| crystal | space group | expt. | functional | result |
|---|---|---|---|---|
| LiNbO3 | Pna21 | LiNbO3 (R-3): highest zone-centre phonon 738 cm⁻¹ (powder, Raman scattering) | r²SCAN | maximum zone-center phonon frequency without the nonanalytic correction 894 cm^-1; scattering efficiency S of the strongest band at Raman shifts from 120 to 400 cm⁻¹ 1103.3 10⁻⁹ per cm and steradian; peak area of the strongest Raman mode in the 120–400 cm⁻¹ region normalized to the area of the entire spectrum 17 %; total Raman dS/dΩ (non-LO modes, 120–400 cm⁻¹) 3955.4 10⁻⁹ per cm and steradian |
| Mn2TaB4 | Immm | - | r²SCAN | density ρ 8.98 g/cm^3; decomposition energy (negative if stable) -13 meV per atom; cohesive energy 6.17 eV per atom; N(E_F) 0.24 per eV per atom |